DFT results

crystal, space group, case, experiment, method, remark, result
orthorhombic MnVO₄, Pmn2₁, "(100) slab, 8.6 Å film", -, PBE, -, electron affinity 5.5 eV
orthorhombic Ir₅Co₃Al₈, Amm2, -, -, LDA, -, density of states within about 0.4 eV of the Fermi level 0.298 states/eV per atom
monoclinic Li₄ZrTiO₆, C2, -, -, PBEsol, doubtful, hole mass (harmonic mean over directions) 1.248 m_e
tetragonal Si₂CO₂, I4̄m2, "free-standing 2D crystal, 3 layers", -, PBE+D3(BJ), -, ionization energy 7.1 eV
orthorhombic NbWSe₄, Pmmn, "free-standing 2D crystal, 2 layers", -, PBE+D3(BJ), -, work function 5.4 eV
orthorhombic LaY₂Se₃, Immm, -, -, PBEsol, -, density 6.267 g/cm³; mean distance to the nearest neighbour 2.861 Å; lattice constant a 4.088 Å; lattice constant b 5.822 Å; lattice constant c 12.33 Å; mean distance from La to its 6 nearest neighbours 2.967 Å
trigonal Sn₂CdSeTe₂, P3m1, "As-for-Se substitution, 1 in 4", -, PBE, doubtful: it includes the strain energy of another functional's geometry, substitution energy 1.1 eV
monoclinic TiSiGe, P2/c, "(001) slab, 6.0 Å film", -, r2SCAN, -, surface energy 1.7 J/m²
tetragonal Ti₂CN, P4/mmm, "(110) slab, 8.5 Å film", -, PBEsol, -, mean distance to the nearest neighbour 2.057 Å; distance between the film's outermost nuclei 6.495 Å; shortest distance between two atoms 1.969 Å
orthorhombic TaNb₂CN₂, Immm, "(001) slab, 9.5 Å film", -, PBE, -, computed band gap 0.0 eV
zinc-blende InSb, -, "Zn-for-In substitution, 1 in 16", -, PBE, -, lattice constant a 6.604 Å; mean distance from the doped site to its 4 nearest neighbours 2.694 Å; change in volume per atom -1.615 %
tetragonal Zr₃CN₂, I4/mmm, "Cl-for-N substitution, 1 in 10", -, SevenNet-l3i5 (machine-learned potential), -, substitution energy 2.2 eV
orthorhombic Sc₂TaNbO₈, Immm, "(001) slab, 6.8 Å film", -, revPBE, -, ionization energy 6.7 eV
tetragonal FeCoNiAl, P4mm, "(110) slab, 8.1 Å film", -, PBEsol, -, magnetic moment 1.1 μB per atom
cubic K₂SiF₆, -, "neutral F vacancy, 36-atom cell", -, LDA, -, net spin moment of the cell 1 μB; largest spin moment on one atom 0.718 μB
tetragonal HfZrSi₂O₈, I4̄m2, -, -, PBE, -, lattice constant a 6.649 Å; lattice constant c 6.018 Å
cubic Fe₃Ni₂₀B₆, Fm3̄m, "Zn-for-Ni substitution (3-fold site), 1 in 20", -, PBE, -, net spin moment of the cell 11.96 μB; largest spin moment on one atom 3.158 μB
orthorhombic B₃SbAs₂, Imm2, "(010) slab, 5.2 Å film", -, r2SCAN, -, mean distance to the nearest neighbour 2.101 Å; distance between the film's outermost nuclei 3.871 Å; shortest distance between two atoms 2.062 Å
cubic La2O3, Ia-3, "Sc substituting for La (site 2 of 2), 1 in 16", -, PBEsol, -, substitution energy 0.4 eV
HfNi3, R-3m, -, HfNi3 (P63/mmc): formation enthalpy = -200 kJ/mol, SevenNet-0 (machine-learned potential), -, formation energy -0.5 eV per atom
trigonal GaAlN₂, P3m1, "(112̄0) slab, 7.9 Å film", -, vdW-DF, -, ionization energy 5.7 eV
rhombohedral Pb₅SSe₂Te₂, R3m, -, -, PET-MAD-S 1.6 (machine-learned potential), -, bulk modulus 45 GPa
trigonal CrNiSe₂, P3̄m1, "S-for-Se substitution, 1 in 18", -, r2SCAN, doubtful: it includes the strain energy of another functional's geometry, substitution energy -0.2 eV
monoclinic Sc₂InGaN₄, P2₁/m, "(010) slab, 4.7 Å film", -, PBEsol, -, ionization energy 4.3 eV
monoclinic Sb₂AsPO₈, Pm, -, -, r2SCAN, doubtful: it includes the strain energy of another functional's geometry, formation energy -1.7 eV per atom
Cu2InAlO4, R-3m, "(11-20) surface, 4.6 Å film", -, RPBE+D3, doubtful: it includes the strain energy of another functional's geometry, surface energy 1.1 J/m²
cubic LaY₃Se₄, Pm3̄m, -, -, LDA, -, density of states within about 0.4 eV of the Fermi level 0.491 states/eV per atom; highest zone-centre vibration of the computed cell 233.4 cm⁻¹; energy of mixing from LaSe and YSe in the Fm-3m structure 33.49 meV/atom
MoSi2-type FeAl₂, -, "(110) slab, 10.5 Å film", -, PBE, doubtful, computed band gap 0.0 eV
orthorhombic SnSiO₄, C222₁, -, -, PBEsol, -, shear modulus (Hill average) 15.78 GPa; Young's modulus (Hill average) 30.52 GPa; highest zone-centre vibration of the computed cell 1036 cm⁻¹; longitudinal speed of sound in a polycrystal 2.918 km/s; transverse speed of sound in a polycrystal 2.096 km/s; elastic Debye temperature 266.6 K
orthorhombic LaPt₂GeSi, Pmm2, -, -, r2SCAN, -, computed band gap 0.0 eV
monoclinic GeSi₂N₄, P2₁/m, "(010) slab, 7.4 Å film", -, PBE0@PBE, -, ionization energy 7.1 eV
monoclinic Mg₂ZnSi₃N₆, Cm, "(010) slab, 4.6 Å film", -, PBE, -, mean distance to the nearest neighbour 1.765 Å; distance between the film's outermost nuclei 3.618 Å; shortest distance between two atoms 1.639 Å